| crystal | space group | system | method | remark | result | expt. |
|---|---|---|---|---|---|---|
| tetragonal ordered BeS0.5Se0.5 | P-4m2 | under an applied pressure of 2 GPa | DFT-PBEsol | - | volume 15.2 Å^3/atom | - |
| rhombohedral LiICl2 | R-3m | - | DFT-PBEsol | doubtful: it relaxed to a cell whose proportions differ from the given one's by over 8% | directional harmonic mean hole mass ⟨1/m_h*⟩⁻¹ 1.547 mₑ | - |
| RbMgInBr6 | P312 | - | DFT-PBEsol | doubtful | directional harmonic mean hole mass ⟨1/m_h*⟩⁻¹ 1.558 mₑ | - |
| monoclinic PbN3Cl | P21/m | uniaxial strain ∥ [001]: +2.4%, transverse dimensions constant | hybrid DFT (HSE06) | - | calculated minimum direct band gap 3.861 eV | - |
| hexagonal titanium telluride TiTe2 | P63mc | under biaxial strain of +3% in the (0001) plane | rVV10 | - | softest optical mode frequency at q = 0 (negative if unstable) 18.83 cm-1 | - |
| In4NPAs2 | P3m1 | +1.5% biaxial strain in the (10-10) plane | DFT (r2SCAN) | without LO-TO splitting | highest-frequency Γ mode without LO–TO splitting 488 cm-1 | - |
| orthorhombic Ti-Al compound TiAl3 | Pmmm | - | DFT (r2SCAN) | without LO-TO splitting | highest-frequency Γ mode without LO–TO splitting 344 cm-1 | - |
| ScNi2Si2 | I4/mmm | - | vdW-DF-C09 | - | calculated E_gap 0.00 eV | - |
| Mg2La3Sn | Cmmm | - | DFT-PBEsol | - | density of states within about 0.2 eV of the Fermi energy 0.942 states/eV per atom; VRH shear modulus G 18.82 GPa; E_Hill 49.12 GPa; Drude ħω_p (rms average over x, y and z) 2.913 eV; direction-averaged ρλ 17.77 10⁻¹⁶ Ω m²; ν (Hill average) 0.305 | - |
| MoSi2-type PdTi2 | I4/mmm | - | hybrid DFT (HSE06) | - | softest optical mode frequency at q = 0 (negative if unstable) 149.4 cm-1 | - |
| KNaPb2Br6 | R3 | +2.4% uniaxial strain along [1-100] | LC-ωPBE | - | calculated minimum direct band gap 7.996 eV | - |
| rhombohedral Zr-Mo-Ir compound Zr2Mo3Ir | R-3m | sheared by +3% between the [11-20] and [1-100] axes | PET-MAD-S 1.6 (machine-learned potential) | - | elastic strain energy 3.135 meV/atom; shearing stress 1.919 GPa | - |
| Ca5VO6 | C2/m | +1% uniaxial strain along [010] | r²SCANh | not the ground state | volume 13.1 Å^3/atom | - |
| Pt3Li2 | P-3m1 | - | DFT (r2SCAN) | - | ρ_calc 14.16 g/cc; mean nearest-neighbour distance 2.604 Å; cell length a 2.698 Å; c-axis length 11.14 Å; mean bond length between the Li site and its 12 nearest neighbours 2.664 Å | - |
| tetragonal Ag-Sn compound AgSn4 | I4/mmm | - | WC | - | calculated E_gap 0.00 eV | - |
| half-Heusler IrZrSb | - | - | DFT (r2SCAN) | - | ρ_calc 10.60 g/cc; mean nearest-neighbour distance 2.742 Å; cell length a 6.331 Å; mean bond length between the Zr site and its 4 nearest neighbours 2.742 Å | a = 6.292 Å (polycrystal, 295 K, X-ray diffraction) |
| orthorhombic ordered ScMg0.25Zn0.75Sn | Imm2 | - | DFT (LDA) | doubtful: it includes the strain energy of another functional's geometry | E_form -0.47 eV/atom | - |
| orthorhombic Sr2ZnSbBi | Pmmn | - | DFT-PBEsol | - | softest optical mode frequency at q = 0 (negative if unstable) 36.53 cm-1 | - |
| β-SeO2 | - | - | PET-OMat-S+D3(BJ) (machine-learned potential) | - | softest optical mode frequency at q = 0 (negative if unstable) 24.86 cm-1 | - |
| monoclinic ZnAg2SiS2Te2 | C2 | - | DFT (r2SCAN) | - | softest optical mode frequency at q = 0 (negative if unstable) 42.95 cm-1 | - |
| monoclinic BiSc3SeTe5 | Cm | - | r²SCAN+rVV10 | without LO-TO splitting | highest-frequency Γ mode without LO–TO splitting 259 cm-1 | - |
| rhombohedral Ca3GeN3 | R-3 | - | DFT (r2SCAN) | - | cell length a 9.176 Å; c-axis length 9.289 Å; ρ_calc 3.455 g/cc; mean nearest-neighbour distance 2.114 Å | a = 9.208, c = 9.268 Å (powder X-ray diffraction) |
| rhombohedral SnMg4Se2Te3 | R3m | under biaxial strain of +1% in the (0001) plane | PET-OMat-S (machine-learned potential) | - | volume 25.8 Å^3/atom | - |
| monoclinic SnCO2Cl | C2/m | - | DFT (r2SCAN) | doubtful | effective mass of electrons 5.14 mₑ | - |
| tetragonal Ti-Nb-Cu-Al compound TiNbCuAl5 | P4/mmm | - | PET-OMat-S (machine-learned potential) | - | E_form -0.28 eV/atom | - |
| In4AlP2Sb3 | R3m | - | hybrid DFT (HSE06) | - | volume 29.9 Å^3/atom | - |
| Ga3AlPAs3 | Pmm2 | - | DFT (r2SCAN) | without LO-TO splitting | highest-frequency Γ mode without LO–TO splitting 418 cm-1 | - |
| trigonal sodium ruthenium fluoride NaRuF6 | P312 | - | SevenNet-0 (machine-learned potential) | - | softest optical mode frequency at q = 0 (negative if unstable) 58.96 cm-1 | - |
| AlN | Fm-3m | +2.4% shear strain between [110] and [001] | GLLB-SC | - | calculated minimum direct band gap 7.824 eV | AlN (F-43m): smallest direct gap = 5.93 eV (film, spectroscopic ellipsometry) |
| rhombohedral ordered Cs0.5K0.5H | R3m | - | hybrid DFT (HSE06) | - | calculated minimum direct band gap 3.680 eV; directional harmonic mean hole mass ⟨1/m_h*⟩⁻¹ 0.905 mₑ; VRH shear modulus G 7.51 GPa; E_Hill 18.52 GPa; C11 22.02 GPa; C12 7.74 GPa | - |
| trigonal ordered Mg0.25Zn0.75S0.5Se0.5 | P3m1 | - | PET-OMAD-S (machine-learned potential) | - | E_form -0.88 eV/atom | - |
| trigonal Mg-Y-Ni-Ga compound MgYNi2Ga2 | P-3m1 | - | r²SCAN+rVV10 | - | density of states within about 0.2 eV of the Fermi energy 0.580 states/eV per atom | - |